| compound | space group | case | theory | remark | result | measured |
|---|---|---|---|---|---|---|
| Au1 Cl6 Cs2 In1 | P4/mmm, No. 123 | - | PET-OMAD-S (machine-learned potential) | - | lowest ω_opt(Γ) (< 0 if imaginary) 32.35 cm^-1 | - |
| Cs2 F12 Ni3 Zr1 | R-3m, No. 166 | - | PBE+U | - | atomic volume 17 Å³/atom | - |
| Au1 Li1 Zn2 | Fm-3m, No. 225 | same cell size and shape as AuScZn2 | vdW-DF-cx | - | electronic DOS in a window of about ±0.2 eV centered on the Fermi energy 0.269 states/eV per atom; mean magnitude of the group velocity on the Fermi surface 12.09 10⁵ m/s; VRH shear modulus G 20.81 GPa; polycrystalline Young's modulus (Hill) 55.62 GPa; c11 62.00 GPa; c12 53.92 GPa | - |
| VReS4 | - | sheet | GLLB-SC | - | hole effective mass m_h* harmonically averaged over directions 3.009 m₀ | - |
| Co8 Cu1 Nb1 Ti2 | Pmm2, No. 25 | - | MACE-MPA-0 (machine-learned potential) | - | atomic volume 12 Å³/atom | - |
| ordered Sn0.125Si0.375Ge0.5 | P-4m2, No. 115 | - | DFT (PBE) | - | calculated electronic band gap 0.3 eV | - |
| BeZnSnGeP4 | I-4 | +0.75% shear strain between [001] and [110] | DFT (PBEsol) | - | hole effective mass m_h* harmonically averaged over directions 0.219 m₀; strain energy 0.218 meV atom⁻¹; tangential stress 0.480 GPa | - |
| ordered CdSe0.5Te0.5 | R3m, No. 160 | biaxially strained by +3% in the (0001) plane | PET-OMat-S+D3(BJ) (machine-learned potential) | - | atomic volume 33 Å³/atom | - |
| Na1 P1 Zn1 | P4/nmm, No. 129 | uniaxially strained by -3% along [001] | PET-OMAD-S (machine-learned potential) | - | atomic volume 18 Å³/atom | - |
| B1 Br1 N2 Sr2 | R-3m, No. 166 | biaxially strained by -1% in the (0001) plane | revPBE+D3(BJ) | doubtful | hole effective mass m_h* harmonically averaged over directions 3.284 m₀ | - |
| rock-salt indium nitride | - | - | DFT (PBEsol) | - | atomic volume 13 Å³/atom | InN (P63mc): volume = 15.39 Å³/atom (diffraction) |
| Cd1 Fe1 S1 Te1 | Pmmm, No. 47 | - | DFT (PBEsol) | - | heat of formation 0.0 eV/atom | - |